DFT results

Compound & Space group & System & Method & Remark & Result & lab value \\
\hline
cubic antiperovskite Ca$_{3}$SnO & - & - & r2SCAN0 & - & calculated energy band gap 1.27 eV & - \\
CaAlInO$_{4}$ & P2$_{1}$/m, #11 & - & DFT (r2SCAN) & - & mean bond length at the Al site for 6-fold coordination 1.948 Å; mean bond length at the In site for 6-fold coordination 2.154 Å & - \\
CsAcO2 & P63/mmc & - & DFT (LDA) & - & K$_{0}$ 70 GPa & - \\
Cd$_{3}$MgSe$_{4}$ & R3m, #160 & - & hybrid DFT (HSE06) & - & calculated energy band gap 1.81 eV & - \\
CdZn3SeTeS2 & Pmm2 & - & hybrid DFT (HSE06) & - & Θ$_{D}$ (elastic) 262.4 K & - \\
SrCdAg5 & I-4m2 & - & DFT (PBEsol) & - & K$_{0}$ 78 GPa & - \\
Cs$_{5}$HBr$_{3}$F & Cm, #8 & - & DFT (r2SCAN) & - & cell volume per atom 41.0 A^3/atom & - \\
WIr3O8 & R-3 & - & DFT (PBEsol) & - & lowest optical-branch frequency at the BZ center (negative for an imaginary mode) 105.1 1/cm & - \\
8H-SiC & - & - & r2SCAN+D3(BJ)-ATM & without LO-TO splitting & highest-frequency Γ mode without LO–TO splitting 973 1/cm & SiC (3-layer polytype, F-43m): highest zone-centre phonon 795 cm⁻¹ (Raman) \\
Ti$_{3}$Mn$_{2}$Fe & P4/mmm, #123 & - & DFT (PBEsol) & - & lowest optical-branch frequency at the BZ center (negative for an imaginary mode) 112.0 1/cm & - \\
KBa$_{2}$InBr$_{6}$ & R3, #146 & - & MACE-MPA-0 (machine-learned potential) & - & E$_{f}$ -1.95 eV per atom & - \\
BaLaZn3In & P3m1 & - & HSE12 & - & shear sound speed (polycrystalline) 1.760 km s⁻¹; Θ$_{D}$ (elastic) 193.0 K & - \\
AgBiO$_{2}$ & C2/m, #12 & - & DFT (PBEsol) & - & static dielectric constant ε$_{0}$ 22.9 & - \\
Ba5Se4Te & Immm & - & DD-r2SCANH & - & calculated direct gap E$_{g}$,dir 3.323 eV & - \\
ScCo2CSi & Fmm2 & - & DFT (r2SCAN) & - & D(E) averaged from about 0.4 eV below to about 0.4 eV above E$_{F}$ 0.473 states/eV per atom; highest phonon frequency at q = 0 for the cell used in the calculation 549.9 1/cm & - \\
TiMoCu & P4/nmm, #129 & - & DFT (r2SCAN) & - & E$_{f}$ -0.17 eV per atom & - \\
B$_{4}$AsP$_{3}$ & P6$_{3}$mc, #186 & - & PET-MAD-S 1.6 (machine-learned potential) & - & G$_{VRH}$ 148.2 GPa; VRH Young's modulus 340.3 GPa; single-crystal elastic constant C11 378.1 GPa; single-crystal elastic constant C12 71.44 GPa; single-crystal elastic constant C13 31.13 GPa; single-crystal elastic constant C33 426.3 GPa & - \\
MgLaPtGe$_{2}$ & I-4m2, #119 & - & PET-OMat-S (machine-learned potential) & without LO-TO splitting & highest-frequency Γ mode without LO–TO splitting 290 1/cm & - \\
KNaPH & P3m1 & - & hybrid DFT (HSE06) & - & lowest optical-branch frequency at the BZ center (negative for an imaginary mode) 75.66 1/cm & - \\
MgMn$_{2}$P$_{2}$ & P-3m1, #164 & - & hybrid DFT (HSE06) & doubtful & single-crystal elastic constant C44 29.17 GPa; ν$_{VRH}$ 0.327; polycrystalline longitudinal elastic wave velocity v$_{l}$ 5.566 km s⁻¹; shear sound speed (polycrystalline) 2.822 km s⁻¹; Θ$_{D}$ (elastic) 352.3 K & - \\
TiFeCoSi & F-43m & +1.5% biaxial strain in the (001) plane & MACE-MPA-0 (machine-learned potential) & - & lowest optical-branch frequency at the BZ center (negative for an imaginary mode) 223.8 1/cm & - \\
Li$_{2}$GaVO$_{4}$ & I-4, #82 & - & DFT (PBEsol) & doubtful: two programs disagree under PBEsol & highest spin magnetic moment among all atomic sites 1.479 μ_B & - \\
Li$_{2}$TiO$_{3}$ & Cmmm, #65 & - & WC & - & E$_{f}$ -2.78 eV per atom & Li2TiO3 (C2/c): formation enthalpy -1671 kJ/mol (298.15 K, National Bureau of Standards selected value) \\
Cu2Ag5 & C2/m & on the lattice of Pt2Ag5 & HSEsol+SOC & - & calculated energy band gap 0.00 eV & - \\
WMoSn & I4/mmm, #139 & P = 1.5 GPa & hybrid DFT (HSE06) & without LO-TO splitting & highest-frequency Γ mode without LO–TO splitting 266 1/cm & - \\
Cu$_{2}$InAlS$_{4}$ & I-4, #82 & - & PET-MAD-S 1.6 (machine-learned potential) & - & cell volume per atom 19.7 A^3/atom & - \\
Zr$_{2}$VC$_{2}$N & I4/mmm, #139 & - & BEEF-vdW & - & cell volume per atom 11.9 A^3/atom & - \\
scheelite-type ScVO$_{4}$ & - & +1.5% isotropic strain within the (001) plane & DFT (r2SCAN) & - & static dielectric constant ε$_{0}$ 24.1 & - \\
SbSeO & I4/mmm, #139 & - & DFT (PBEsol) & - & cell volume per atom 18.8 A^3/atom & - \\
BaSr2CaO4 & Cmmm & -2.4% biaxial strain in the (001) plane & hybrid DFT (HSE06) & - & calculated energy band gap 4.18 eV & - \\
YSc$_{2}$InN$_{4}$ & P4/mmm, #123 & - & DFT (PBEsol) & - & K$_{0}$ 188 GPa & - \\
Mg$_{2}$CdZnTe$_{4}$ & Pmm2, #25 & - & r2SCAN+D3(BJ)-ATM & - & E$_{f}$ -0.78 eV per atom & - \\